{"formula": "La2 S5 Zr1", "sg": "#62", "xc": "r2SCAN+rVV10", "V/N [Å³ per atom]": 21.9, "measured": "volume = 21.71 Å³/atom (100 K, diffraction)"}
{"formula": "Eu1 P2 Zn2", "sg": "#164", "xc": "B3LYP", "V/N [Å³ per atom]": 21.2}
{"formula": "Ba2 O18 Te3 V4", "sg": "#15", "xc": "PBE", "remark": "it relaxed far from the starting structure", "formation energy from the elements [eV per atom]": -2.10}
{"formula": "Ni2TiIn", "sg": "Fm-3m", "xc": "HSEsol", "unit cell dimension a [Å]": 6.002, "measured": "a = 6.098 Å (X-ray diffraction)"}
{"formula": "spinel CdCr2O4", "sg": "Fd-3m", "xc": "B3LYP", "V/N [Å³ per atom]": 11.7, "measured": "volume = 11.34 Å³/atom (diffraction)"}
{"formula": "alpha-SrTa2O6", "case": "r2SCAN-optimized structure", "xc": "r2SCAN with independent particles and HSE06's gap, where absorption reaches 1 per μm", "calculated optical gap E_opt [eV]": 5.13, "measured": "band gap = 4.4 eV (orthorhombic)"}
{"formula": "wolframite-type MnMoO4", "xc": "BLYP", "static dielectric constant ε0": 26.3, "measured": "MnMoO4 (C2/m): static permittivity = 8.5 (ceramic, microwave frequency)"}
{"formula": "chalcopyrite CuGaSe2", "sg": "#122", "case": "r2SCAN-optimized structure", "xc": "TASK", "calculated band-gap energy [eV]": 1.07, "measured": "band gap = 1.63 eV (chalcopyrite, 298 K, one of two listed values)"}
{"formula": "AlB2-type MgB2", "sg": "P6/mmm", "xc": "MS2", "V/N [Å³ per atom]": 9.5, "measured": "volume = 9.68 Å³/atom (diffraction)"}
{"formula": "half-Heusler ZrCoSb", "sg": "F-43m", "xc": "HSEsol", "Debye temperature (ΘD) [K]": 425, "measured": "Debye temperature = 376 K (polycrystal, 96% dense, from elastic constants, from pulse-echo sound velocities)"}
{"formula": "cubic LuH2", "xc": "OFR2", "V/N [Å³ per atom]": 10.2, "measured": "volume = 10.62 Å³/atom (diffraction)"}
{"formula": "Ba3 O15 Sr2 Ti5", "sg": "#12", "case": "lattice parameters and atomic positions from r2SCAN+rVV10", "xc": "r2SCAN", "ion-clamped dielectric constant": 5.88}
{"formula": "antifluorite Li2Te", "sg": "Fm-3m", "xc": "SCAN", "calculated min. direct gap [eV]": 3.76}
{"formula": "α-Sn", "sg": "Fd-3m", "xc": "PBE", "V/N [Å³ per atom]": 36.8, "measured": "volume = 34.19 Å³/atom (diffraction)"}
{"formula": "rock-salt LiBr", "sg": "#225", "xc": "r2SCAN0", "ω_max(Γ) with LO-TO splitting [cm-1]": 340, "LO phonon frequency at Γ [cm-1]": 340, "measured": "zone-centre LO phonon = 325 cm⁻¹ (NaCl type, infrared reflectivity oscillator fit)"}
{"formula": "cubic Ag2MoO4", "xc": "HSE06", "formation energy from the elements [eV per atom]": -1.18, "measured": "formation enthalpy = -1.245 eV/atom (298.15 K)"}
{"formula": "Cl1 K1", "xc": "r2SCAN", "remark": "of the electrons alone, at long wavelengths", "refractive index": 1.50, "optical birefringence": 0.000, "measured": "refractive index = 1.4904 (at 589 nm)"}
{"formula": "YVO4", "sg": "I41/amd", "xc": "HSE06", "ω_max(Γ) with LO-TO splitting [cm-1]": 991}
{"formula": "cubic CrN", "xc": "SCAN", "B0 [GPa]": 282, "measured": "bulk modulus = 257 GPa (powder, 300 K, synchrotron X-ray diffraction in a large-volume press)"}
{"formula": "eulytite (Bi4Si3O12)", "xc": "r2SCAN", "calculated band-gap energy [eV]": 4.55, "measured": "optical gap = 4.35 eV (single crystal, transmission cut-off wavelength)"}
{"formula": "Zr2InC MAX phase", "sg": "#194", "xc": "r2SCAN+D4", "stiffness matrix element C33 [GPa]": 236, "stiffness matrix element C44 [GPa]": 80.1, "stiffness matrix element C66 [GPa]": 100}
{"formula": "K2 O4 S1", "sg": "#62", "xc": "PBE+D3", "isotropic modulus of rigidity [GPa]": 17.0, "aggregate Young's modulus [GPa]": 43.4, "orientation-averaged Poisson's ratio": 0.277, "stiffness matrix element C11 [GPa]": 59.8, "stiffness matrix element C12 [GPa]": 21.8, "stiffness matrix element C13 [GPa]": 20.1, "measured": "shear modulus = 17.4 GPa, Young's modulus = 44.1 GPa, Poisson's ratio = 0.27"}
{"formula": "B2 FeAl", "xc": "r2SCAN+D4", "stiffness matrix element C33 [GPa]": 271, "stiffness matrix element C44 [GPa]": 113, "stiffness matrix element C66 [GPa]": 151}
{"formula": "Ni2 Sn1 Zr1", "sg": "#225", "xc": "optB86b-vdW", "longitudinal sound velocity [km/s]": 5.03, "shear-wave speed [km/s]": 2.36, "Debye temperature (ΘD) [K]": 314, "measured": "Debye temperature = 318 K (Heusler)"}
{"formula": "geikielite (MgTiO3)", "sg": "#148", "xc": "revTPSS", "isotropic modulus of rigidity [GPa]": 90.0, "aggregate Young's modulus [GPa]": 230, "orientation-averaged Poisson's ratio": 0.277, "stiffness matrix element C11 [GPa]": 328, "stiffness matrix element C12 [GPa]": 140, "stiffness matrix element C13 [GPa]": 89.9}
{"formula": "C15 GdIr2", "xc": "r2SCAN+D4", "V/N [Å³ per atom]": 17.9, "measured": "volume = 17.93 Å³/atom (diffraction)"}
{"formula": "half-Heusler HfCoSb", "xc": "HSEsol", "calculated min. direct gap [eV]": 2.60}
{"formula": "Au1 Hf1", "sg": "#129", "xc": "OFR2", "unit cell dimension a [Å]": 3.467, "unit-cell edge length c [Å]": 6.289, "measured": "a = 3.46 Å (TiCu type (B11))"}
{"formula": "C15 ErPt2", "xc": "rVV10", "V/N [Å³ per atom]": 19.3, "measured": "volume = 18.11 Å³/atom (diffraction)"}
{"formula": "Dy1 Fe1 O3", "sg": "#62", "xc": "PBE+D3", "V/N [Å³ per atom]": 11.2, "measured": "volume = 11.31 Å³/atom (293 K, diffraction)"}
{"formula": "CdI2-type VCl2", "sg": "P-3m1", "xc": "r2SCANh", "remark": "in its own antiferromagnetic order", "net magnetization [μB/atom]": 0.00}
{"formula": "Ag2 Cs2 S4 Ti1", "sg": "#132", "xc": "AM05", "V/N [Å³ per atom]": 27.4, "measured": "volume = 27.35 Å³/atom (153 K, diffraction)"}